ordered Zr0.5Ti0.5N in P-6m2 | SevenNet-0 (machine-learned potential) | heat of formation -1.6 eV/atom
Fe1 K1 Se2 in C2, neutral Se monovacancy (VSe), cell size N_atoms = 32 | PBE | M_tot per cell 0.000 Bohr magnetons | largest on-site spin moment 3.078 Bohr magnetons
stishovite (silica) in P4_2/mnm, (001)-oriented surface, 8.1 Å thick | HSE06@PBE | calculated energy band gap 4.4 eV; vs measured: bulk SiO2 (P42/mnm): optical gap 8.75 eV (single crystal, 290 K, optical absorption threshold)
Cu2 Ga1 O4 Sc1 in P-3m1, Zn-for-Ga substitution (ZnGa), sublattice concentration 1/4 | PET-OMAD-S (machine-learned potential) | energy of substitution 1.4 eV
Pb1 Sb2 Te4 in R-3m, P-for-Te substitution (PTe) (3-fold site), sublattice concentration 1/16 | r2SCAN+rVV10 | cell length a 4.320 Å | unit-cell edge length c 42.04 Å | mean dopant-site bond length (CN = 3) 2.657 Å | relative variation of the volume per atom -2.941 %
Si5Ge3 in P-43m | PBE | ΔH_mix from the Fd-3m end members Si and Ge 21.30 meV/atom
ordered Mg0.5Zn0.5O in P3m1, La-for-Mg substitution (LaMg), sublattice concentration 1/9 | r2SCAN | cell length a 3.326 Å | unit-cell edge length c 5.160 Å | mean dopant-site bond length (CN = 4) 2.269 Å | relative variation of the volume per atom 4.702 %
CdZnSi2O6 in R3, neutral Si vacancy (site 2 of 2), 40-atom cell, from the pure elements | PBE (remark: doubtful: it includes the strain energy of another functional's geometry) | defect formation energy 13.0 eV